Formula & Space group & Theory & Remark & Formation enthalpy [eV/atom] & measured \\
\hline
ordered Ge0.5Si0.5O2 & C2, monoclinic & optB88-vdW & - & -2.15 & - \\
Ag3In & P-6m2, hexagonal & PBEsol & - & 0.03 & - \\
CoF4KNa & Fmm2, orthorhombic & PBE & - & -2.28 & - \\
ordered CsNbI1.5Br1.5 & Amm2, orthorhombic & r²SCAN & doubtful: it includes the strain energy of another functional's geometry & -1.26 & - \\
Ir5NiGe3Si3 & Imm2 & r²SCAN & doubtful: it includes the strain energy of another functional's geometry & -0.20 & - \\
ordered InP0.5As0.5 & R3m, rhombohedral & PBE+D3 & - & -0.22 & - \\
C4Ta2TiV & C2/m, monoclinic & r²SCAN & doubtful: it includes the strain energy of another functional's geometry & -0.77 & - \\
NbPtS4 & P2/m, monoclinic & PBE+D3(BJ) & - & -0.64 & - \\
BiGaO3 & P63/mmc, hexagonal & SevenNet-l3i5 (machine-learned potential) & - & -1.45 & - \\
AlLi2O4Rh & P-3m1, trigonal & PBEsol & - & -1.81 & - \\
Br4TlY & Cmmm, orthorhombic & LDA & - & -1.75 & - \\
SSeSn & P21/m, monoclinic & r²SCAN+D3(BJ) & - & -0.51 & - \\
Co4Fe5Pd & P4/mmm, tetragonal & PBE & - & -0.04 & - \\
N3W2Zr & I4/mmm, tetragonal & r²SCAN & - & -0.48 & - \\
silica (SiO2) & C2/m, monoclinic & MACE-MPA-0 (machine-learned potential) & - & -2.69 & SiO2 (P3121): formation enthalpy = -910.9 kJ/mol (298 K, Kubaschewski thermochemical tables) \\
Cl8Li6Mn & Fm-3m, cubic & RPBE & - & -1.73 & - \\